Computed values

When triclinic Rb2PdPtO4 [P1] is calculated with SevenNet-0 (machine-learned potential), the Voigt–Reuss–Hill shear modulus is 11.65 GPa, the Hill-averaged Young's modulus is 31.05 GPa, the frequency of the highest optical mode at Γ in the computed cell is 545.0 1/cm, the ΔE vs. Amm2 order is 4.865 meV atom⁻¹, the ν_VRH is 0.332 and the longitudinal sound velocity vl (polycrystalline) is 3.067 km/s.
When rhombohedral SiPH6F [R3m] is calculated with PET-OMat-S+D3(BJ) (machine-learned potential), the V/N is 13.9 Å³/atom.
When trigonal HfSnPtS6 [P-31c] is calculated with r²SCAN+rVV10, the density is 5.724 g/cm^3, the mean nearest-neighbour (NN) spacing is 2.442 Å, the unit cell dimension a is 6.204 Å and the c-axis lattice parameter is 11.92 Å.
When seifertite (silicon dioxide) is calculated with DFT-HSE06, the density is 4.372 g/cm^3, the mean nearest-neighbour (NN) spacing is 1.759 Å, the unit cell dimension a is 4.067 Å, the unit-cell parameter b is 5.017 Å, the c-axis lattice parameter is 4.473 Å and the avg. NN distance at the Si site (7 neighbors) is 1.911 Å. As measured, SiO2 (Pbcn) has a density of 4.3 g/cm³ (seifertite) and a = 4.099, b = 5.018, c = 4.547 Å (powder, on the paper's own axes).
We ran SCAN+rVV10 on a sheet of GeBiSbSe4 (remark: doubtful: it includes the strain energy of another functional's geometry) and found that its E_form is -0.19 eV per atom.
When NbIrCuAl [F-43m] is calculated with DFT (LDA), the computed band gap is 0.00 eV.
When tetragonal Pb2CdSnS4 [P4mm] ((001)-plane biaxial strain: +0.5%) is calculated with WC, the E_strain is 0.558 meV atom⁻¹ and the average in-plane stress (σxx + σyy)/2 (tensile > 0) is 0.782 GPa.
We ran PET-OMat-S (machine-learned potential) on TaTi5Pt2 [P-4m2] (on the lattice of TaTi5Fe2) and found that its Voigt–Reuss–Hill shear modulus is 90.72 GPa, its Hill-averaged Young's modulus is 239.8 GPa, its second-order elastic constant C11 is 384.8 GPa, its second-order elastic constant C12 is 142.6 GPa, its second-order elastic constant C13 is 145.9 GPa and its second-order elastic constant C33 is 376.2 GPa.
We ran DFT-r2SCAN on orthorhombic Ag5Al6 [Immm] and found that its density is 6.219 g/cm^3, its mean nearest-neighbour (NN) spacing is 2.699 Å, its unit cell dimension a is 4.196 Å, its unit-cell parameter b is 7.162 Å, its c-axis lattice parameter is 12.46 Å and its mean distance between the Ag site and its first-shell neighbors is 2.919 Å.
When HfZr3P4 [P3m1] is calculated with MS0 (remark: doubtful: it includes the strain energy of another functional's geometry), the ΔE vs. P-3m1 order is -0.986 meV atom⁻¹.
When MnFe4Co2Pd [P42/mmc] is calculated with DFT-r2SCAN, the magnetic moment per atom is 2.44 μB/atom.
When tetragonal La2PtGa10 [I4/mmm] is calculated with SOGGA, the E_form is -0.60 eV per atom.
When rhombohedral Sn2Si7C [R3m] is calculated with PET-OMat-S (machine-learned potential), the bulk modulus B0 is 79 GPa.
When Mo2VReTe8 [Imm2] (+1% biaxial strain in the (010) plane) is calculated with DFT-HSE06, the computed band gap is 0.78 eV.
We ran SevenNet-0 (machine-learned potential) on Co3GaAl2 [I4/mmm] (I4/mmm order with 67% unlike pairs) and found that its isotropic aggregate VS is 3.125 km/s and its Debye temperature ΘD from the average sound velocity is 459.3 K.
When orthorhombic Ga2O2ClBr [Pmm2] is calculated with GW (G0W0 from HSE06), the computed minimum direct band gap is 5.692 eV.